SiO2 (Fd-3m)
functional: DFT-LDA
formation energy per atom: -3.01 eV per atom
observed: formation enthalpy -905.5 kJ/mol (high cristobalite, 298 K)

In2Ga2NAs3 (Pm), +1% biaxial strain in the (100) plane
functional: GGA-PBEsol
elastic strain energy: 1.838 meV per atom
average in-plane stress (tensile positive): 1.388 GPa

CdHgZn2Te4 (R3m), +2.25% biaxial strain in the (0001) plane
functional: Stillinger-Weber (force field)
mean atomic volume: 31.7 A^3/atom

WReS2Se2, 2D sheet
functional: GGA-PBE
remark: doubtful
E_vac − E_CBM: 3.86 eV

ordered Mg0.5Hg0.5F2 (Cmmm), -0.8% biaxial strain in the (100) plane
functional: GGA-PBE
elastic strain energy: 1.376 meV per atom
average in-plane stress (tensile positive): -1.693 GPa

ordered In0.25Ga0.25Al0.5N (P-42m), +1.5% biaxial strain in the (100) plane
functional: MACE-MPA-0 (machine-learned potential)
elastic strain energy: 3.853 meV per atom
average in-plane stress (tensile positive): 3.351 GPa

MgScGaO4 (R3m)
functional: mBJ
hole eff. mass (directional harmonic avg.): 1.676 m_e

ordered Sc0.5In0.5N (R-3m), -0.75% uniaxial strain along [0001]
functional: GGA-PBEsol
static dielectric constant: 42.0

ordered GaTe0.5Se0.5 (P-6m2), +1% uniaxial strain along [11-20]
functional: HSE
calculated VBM–CBM gap: 0.81 eV
observed: GaTe0.5Se0.5 (alloy, monoclinic, C2/m): band gap 1.8 eV (nanostructure, photoluminescence)

CrTiCN (Cm), +1.5% biaxial strain in the (001) plane
functional: GGA-PBEsol
total magnetic moment per atom: 0.00 μ_B/atom

FeIrMn2 (Fm-3m), +1% uniaxial strain along [001], other dimensions held
functional: MS2
electronic density of states near the Fermi level (within about 0.2 eV): 0.606 states/eV per atom
average Fermi velocity: 3.758 10⁵ m/s
spin polarization ratio near the Fermi energy: 84.64 %
maximum site-projected spin moment: 3.276 Bohr magnetons

Ti4C3N (Pm-3m), +1.5% uniaxial strain along [001]
functional: GGA-PBEsol
electronic density of states near the Fermi level (within about 0.2 eV): 0.223 states/eV per atom
elastic strain energy: 3.418 meV per atom
longitudinal stress in uniaxial tension (+) or compression (−): 7.311 GPa

MgCdNiO3 (Cmcm)
functional: GGA-PBEsol
mean atomic volume: 11.3 A^3/atom

Pt5Rh3 (I4/mmm), +1% biaxial strain in the (001) plane
functional: r²SCAN
mean atomic volume: 14.8 A^3/atom

bixbyite In2O3, -1% biaxial strain in the (001) plane
functional: GGA-PBEsol
mean atomic volume: 13.0 A^3/atom
observed: unstrained In2O3 (Ia-3): volume 12.94 Å³/atom (diffraction)

ordered Mg0.8Cd0.2O (I4/mmm)
functional: GGA-PBEsol
ρ_calc: 4.653 g/cc
mean nearest-neighbour distance: 2.089 Å
a-axis length: 3.084 Å
unit-cell edge length c: 21.73 Å
Cd-site bond length averaged over the 6 nearest neighbours: 2.237 Å